DFT results

[HSE06@PBE] In2GaYN4 (Pm, monoclinic), uniaxial strain ε = -2% along [001]: calculated electronic band gap = 1.71 eV
[PBE+D3(BJ)] TiSnS4 (P3m1), at 1 GPa: calculated electronic band gap = 0.27 eV
[DFT-r2SCAN] ordered Sc0.5Al0.5N (P-3m1, trigonal): calculated electronic band gap = 0.67 eV
[DFT-HSE06] rock-salt CsBr (Fm-3m), -4.5% biaxial strain in the (001) plane, other dimensions held: calculated electronic band gap = 5.60 eV; vs experiment: unstrained CsBr (Pm-3m): band gap = 7.3 eV
[DFT-PBE] Sc6GaN7 (Immm, orthorhombic), (100) plane strained biaxially by -0.5%: calculated electronic band gap = 0.21 eV
[DFT-r2SCAN] HfCo2Si2 (I4/mmm, tetragonal): calculated electronic band gap = 0.00 eV
[PBEsol0] ordered Sn0.125Si0.875 (Amm2, orthorhombic), (001) plane strained biaxially by -1%: calculated electronic band gap = 1.35 eV
[DFT-PBEsol] In6TeS5, two-dimensional (2D) nanosheet, uniaxial ε = +0.75% along the shortest lattice translation: calculated electronic band gap = 1.81 eV
[RPBE] WMoTe4, sheet: calculated electronic band gap = 1.17 eV
[DFT-PBE] L12 Pd3Fe (Pm-3m), +1.2% biaxial strain in the (001) plane: calculated electronic band gap = 0.00 eV; vs experiment: unstrained Pd3Fe (Pm-3m): band gap = 0 eV (a metal, no gap)
[rev-vdW-DF2] CuSn5O6 (P4mm, tetragonal), (001) plane strained biaxially by -2.4%: calculated electronic band gap = 0.00 eV
[DFT (LDA)] PtCu (P4mm, tetragonal): calculated electronic band gap = 0.00 eV
[DFT-PBE] cuprite (Cu2O), (001) plane strained biaxially by +1.5%: calculated electronic band gap = 0.39 eV; vs experiment: unstrained Cu2O (Pn-3m): band gap = 2.2 eV (0 K)
[DFT-r2SCAN] CrNbCSi (R3m, rhombohedral), (0001) plane strained biaxially by -0.8%: calculated electronic band gap = 0.00 eV
[DFT-HSE06] TaNbO5 (Pm), +2% uniaxial strain along [001]: calculated electronic band gap = 3.48 eV
[rVV10] ZrPtSi2 (Pmn21, orthorhombic): calculated electronic band gap = 0.00 eV
[SCAN] BiAlO3 (R-3c, rhombohedral): calculated electronic band gap = 2.68 eV
[DFT-PBEsol] GaB12C2 (R-3m, rhombohedral): calculated electronic band gap = 0.00 eV
[r²SCAN+rVV10] IrPtO4 (P-3m1), -1.6% biaxial strain in the (0001) plane: calculated electronic band gap = 0.00 eV
[DFT-r2SCAN] AuCoSn2 (P3m1, trigonal), +1.5% equibiaxial strain in (0001), other strain components zero: calculated electronic band gap = 0.00 eV
[HSE06@PBE] KInS2 (R-3m), +1.5% biaxial strain in the (0001) plane: calculated electronic band gap = 2.82 eV
[HSE06@PBE] chalcopyrite AgGaSe2, (001) plane strained biaxially by +4.5%: calculated electronic band gap = 1.17 eV; vs experiment: unstrained AgGaSe2 (I-42d): band gap = 1.7 eV (optical absorption edge)
[DFT-r2SCAN] AlN (P63/mmc, hexagonal): calculated electronic band gap = 2.34 eV; vs experiment: AlN (wurtzite, P63mc): band gap = 6.2 eV (300 K, direct)
[DFT (LDA)] orthorhombic Co2P, (100) plane strained biaxially by +2.4%: calculated electronic band gap = 0.00 eV